GePb3C3Sn (space group R3m, rhombohedral)
functional: r2SCAN
mean atomic volume: 21.4 Å³/atom

SrNiTeO6 (space group P312, trigonal), +2.4% biaxial strain in the (0001) plane
functional: PBEsol
mean atomic volume: 13.5 Å³/atom

Cd3Zn2Se2Te3 (space group R3m)
functional: PBEsol
mean atomic volume: 29.2 Å³/atom

ZrRu3Si2 (space group P6/mmm, hexagonal)
functional: PET-OMat-S (machine-learned potential)
mean atomic volume: 15.5 Å³/atom

YAu2Al (space group Fm-3m, cubic)
functional: HSE06
mean atomic volume: 19.6 Å³/atom

Sc2ZrN2 (space group Immm, orthorhombic)
functional: r2SCAN
mean atomic volume: 14.2 Å³/atom

anticotunnite lithium oxide, +1% uniaxial strain along [010]
functional: AM05
mean atomic volume: 8.0 Å³/atom
measured: unstrained Li2O (Fm-3m): volume = 8.18 Å³/atom (diffraction)

BeCdZn2S4 (space group Cm, monoclinic)
functional: PBEsol
mean atomic volume: 19.1 Å³/atom

Zr8HfTiGa2 (space group I4/mmm)
functional: HISS
mean atomic volume: 21.6 Å³/atom

ordered NbAs0.125P0.875 (space group Cmm2, orthorhombic), +1.6% biaxial strain in the (010) plane
functional: r2SCAN+SOC
mean atomic volume: 16.5 Å³/atom

KCaI3 (space group Cmcm)
functional: HSE06
mean atomic volume: 41.4 Å³/atom

Ca3BPO3 (space group P6_3/mmc, hexagonal)
functional: PBEsol+D3(BJ)
mean atomic volume: 15.6 Å³/atom

FrK2F3 (space group P-3m1, trigonal), -1.2% uniaxial strain along [0001]
functional: r2SCAN
mean atomic volume: 21.9 Å³/atom

ordered Mg0.125Zn0.875O (space group P3m1, trigonal)
functional: LDA
mean atomic volume: 11.4 Å³/atom

Ru3Al2Si (space group P4/mmm)
functional: PBEsol
mean atomic volume: 12.8 Å³/atom

La4Au2Zn3Ag3 (space group Fmm2, orthorhombic)
functional: SCAN+rVV10
mean atomic volume: 23.2 Å³/atom

Ti2CoRuPt2Al2 (space group C222, orthorhombic)
functional: PET-OMat-S (machine-learned potential)
remark: doubtful: it relaxed to a cell whose proportions differ from the given one's by over 8%
mean atomic volume: 14.3 Å³/atom

BaPt2Zn3 (space group P6/mmm, hexagonal)
functional: LDA
mean atomic volume: 18.4 Å³/atom

SrNi2Cd (space group R-3m)
functional: MACE-MPA-0 (machine-learned potential)
mean atomic volume: 22.2 Å³/atom

Pt2S2SeTe (space group P3m1, trigonal)
functional: LDA
remark: doubtful: it relaxed to a cell whose proportions differ from the given one's by over 8%
mean atomic volume: 19.1 Å³/atom

h-boron nitride, started as P63/mmc
functional: rev-vdW-DF2
mean atomic volume: 8.9 Å³/atom
measured: volume = 9.04 Å³/atom (diffraction)

Lu2VAsO8 (space group I-4m2, tetragonal)
functional: LDA+U
mean atomic volume: 12.2 Å³/atom

Cd4S2SeTe (space group R3m, rhombohedral)
functional: vdW-DF3-opt2
mean atomic volume: 28.6 Å³/atom

Sr2AlO3H (space group I4mm), -1.5% biaxial strain in the (110) plane
functional: PBEsol
mean atomic volume: 12.4 Å³/atom